Benchmark for Zn3Mo2O9 (P21/m)

Volume. Calculations give 14.57 Å³/atom with r2SCANh, 14.69 Å³/atom with PBEsol, 15.04 Å³/atom with HSE06, 14.63 Å³/atom with r2SCAN+U, 14.28 Å³/atom with r2SCAN+rVV10, 14.63 Å³/atom with r²SCAN and 14.52 Å³/atom with HSEsol. In the lab it is 14.68 Å³/atom (diffraction).